Compound & Symmetry & Case & experiment & Theory & Remark & Valence band maximum below the vacuum level [eV] \\
\hline
Mo2SSe3 & Pmn21 & sheet, 2 layers & - & PBE+D3(BJ) & doubtful & 5.39 \\
NaCl & - & (110) thin film, ~8 Å thick & - & PBE+rVV10L & - & 6.36 \\
Pb3C2Ge & P3m1, #156 & (11-20) surface plane, 4.0 Å thick & - & r²SCAN & - & 4.80 \\
InScN2 & P3m1 & (11-20) surface, 7.1 Å film & - & PBEsol & - & 4.65 \\
alpha-Bi2Te3 & - & 2D sheet, 1-layer & Bi2Te3 (R-3m): ionisation energy 5.3 eV (photoemission threshold) & PBEsol+D3(BJ) & - & 5.41 \\
W2S3Se & - & neutral Se on the S site (Se_S) (site 2 of 3) in a sheet, 36 atoms/cell & - & HSE06@PBE & doubtful & 5.50 \\
ZrS2 & P2_1/c, #14 & (001) surface plane, 6.2 Å thick & ZrS2 (P-3m1): ionisation energy 6.9 eV (single crystal, (001) face, photoemission threshold) & PBEsol & - & 6.41 \\
SnSiO4 & Cmmm, #65 & (010) surface plane, 12.9 Å thick & - & WC & - & 7.38 \\
VNbO5 & Cm, #8 & (010) surface plane, 9.2 Å thick & - & r²SCAN+rVV10 & - & 7.02 \\
Ga6TeSe5 & Cm, #8 & 2D sheet, number of layers: 2 & - & PBE+D3(BJ) & doubtful & 5.19 \\
ScVAs2Br2 & Pm & sheet, 2 layers & - & PBE+D3(BJ) & doubtful & 5.49 \\
CdMgS2 & P3m1, #156 & (11-20) surface plane, 8.2 Å thick & - & HSE06@PBE & - & 7.02 \\